Simulation summary

AgTlSe in Pnma / GGA-PBE / V/N 25.4 A^3/atom [measured: volume = 25.11 Å³/atom (diffraction)]
Sr₂PdO₃ in Immm, substitutional F impurity at the O site (next to 1 Pd), 1/15 substitution / r²SCAN / substitution energy -1.18 eV
In₃GaSe₃S in P3m1, neutral Ga interstitial, 32-atom supercell, referenced to the pure elements / DFT-LDA (remark: doubtful: it includes the strain energy of another functional's geometry) / defect formation energy 0.98 eV
SnSiGe₈C₂ in Cm / PBE+D3(BJ) / mean density of states in a window of roughly ±0.4 eV centred on E_F 0.095 states/eV per atom
MgAl2S2Se2 in R-3m, Cl substituting for Se, under -2.4% of biaxial strain in the (0001) plane (on the ordered crystal's own axes), 1 in 8 / PBE+D3(BJ) / theoretical widest band gap in the vicinity of the Fermi level 0.804 eV / theoretical energy of the lowest unoccupied state relative to the highest occupied state 0.000 eV
SnGeS₃Se in P1 / r²SCAN / V/N 27.5 A^3/atom
ZrSnSe₄, 2D sheet / GGA-PBEsol / work function Φ 5.87 eV
zinc blende aluminum arsenide in F4̄3m, (110)-oriented surface, film 4.1 angstroms in thickness / PBE+D4 / VBM depth below vacuum 5.63 eV [measured: AlAs (F-43m): ionisation energy = 6 eV]
ordered Ge₀.₂Si₀.₈ in R3m, neutral Si interstitial, 30-atom simulation cell / rev-vdW-DF2 / theoretical energy of the lowest unoccupied state relative to the highest occupied state 0.000 eV
MgCd₃Zn₄O₈ in P3m1, neutral Zn interstitial, 32-atom simulation cell / GGA-PBEsol / theoretical energy of the lowest unoccupied state relative to the highest occupied state 0.000 eV
CuPt-ordered In₀.₅Ga₀.₅Sb / PBE0+D4 / theoretical lowest direct bandgap 0.765 eV [measured: In0.5Ga0.5Sb (alloy, F-43m): band gap = 0.43 eV]
CsCl-type RuSi in Pm-3m, neutral Ru vacancy, 32-atom cell, Ru-rich / r²SCAN (remark: doubtful: it includes the strain energy of another functional's geometry) / defect formation energy 2.21 eV
MgIn5 in P-62m / PET-OMAD-S (machine-learned potential) / formation energy per atom -0.02 eV/atom
L12 FeNi3 in Pm-3m, neutral Fe-on-Ni antisite, 32-atom cell / r²SCAN / mean density of states in a window of roughly ±0.4 eV centred on E_F 0.549 states/eV per atom / spin polarization ratio near the Fermi energy -54.62 % / net spin magnetization integrated over the cell 43.39 μB / maximum atom-resolved spin moment 3.293 μB
Zr2TaNb2N5 in Imm2 / r²SCAN / formation energy per atom -1.46 eV/atom
ordered Si₀.₅Ge₀.₂₅Sn₀.₂₅ in P3m1, neutral antisite Si on the Sn sublattice, 36-atom supercell, referenced to the pure elements / r²SCAN (remark: doubtful: it includes the strain energy of another functional's geometry) / defect formation energy -0.39 eV
Ga4AlAs4Sb in Imm2 / GGA-PBE / K_0 58 GPa
Ba₂Sr₂MoRuO₈ in Amm2 / r²SCAN / theoretical bandgap energy 0.17 eV
PbSnSSe in R3m / MACE-MPA-0 (machine-learned potential) / K_0 45 GPa
GeO2 in Pa-3, (001) surface, 4.8 Å film / GGA-PBE / VBM depth below vacuum 7.50 eV
In₃GaP₂As₂ in P1, substitutional Cd impurity at the In site (site 2 of 3), 1/12 substitution / GGA-PBE / substitution energy 0.78 eV
CoCuAl in P3m1 / EAM (force field) (remark: doubtful: it relaxed to a cell whose proportions differ from the given one's by over 8%) / lowest optical phonon frequency at Γ (imaginary shown as negative) 88.87 cm⁻¹
Zr6CN5 in Cmmm, (010) surface, 6.9 Å film / MACE-MPA-0 (machine-learned potential) / surface energy γ 1.48 J/m2
Mo in Im-3m, (001) surface, 12.6 Å film / optB88-vdW / work function Φ 4.07 eV [measured: work function = 4.53 eV (bcc, single crystal, (001) face)]
AlBN₂ in P3m1 / GGA-PBEsol / theoretical lowest direct bandgap 4.956 eV
ScAlTa₂O₈ in Imm2 / GGA-PBEsol / unit-cell parameter a 6.597 Å / unit-cell parameter b 6.622 Å / length of lattice vector c 6.095 Å
arsenic trioxide in P2₁/c / PBE+D3(BJ) / unit-cell parameter a 10.78 Å / unit-cell parameter b 4.563 Å / length of lattice vector c 13.34 Å / crystal density 4.032 g/cc / avg. NN distance r_NN 1.820 Å / β angle of the conventional unit cell 96.39 ° [measured: As2O3 (arsenolite, Fd-3m): density = 3.86 g/cm³ (298 K)]
Ti2Pt2GeSi in P-4m2 / HSE / theoretical widest band gap in the vicinity of the Fermi level 1.638 eV / theoretical energy of the lowest unoccupied state relative to the highest occupied state 1.638 eV
GdYGe₂ in Amm2 / DFT-LDA / net spin moment 1.83 μ_B/atom
orthorhombic manganese phosphide, (100)-oriented surface, film 5.2 angstroms in thickness / GGA-PBE / mean density of states in a window of roughly ±0.2 eV centred on E_F 0.749 states/eV per atom / spin polarization ratio near the Fermi energy -32.79 % / maximum atom-resolved spin moment 2.531 μB
TaMoS₄ in P3̄m1, neutral vacant S site (site 2 of 4), 36-atom supercell, referenced to the pure elements / PBE+D3(BJ) / defect formation energy 3.22 eV
BiSbTe₃ in P2₁/m, 2D sheet, 2-layer stack / HSEsol / theoretical lowest direct bandgap 0.729 eV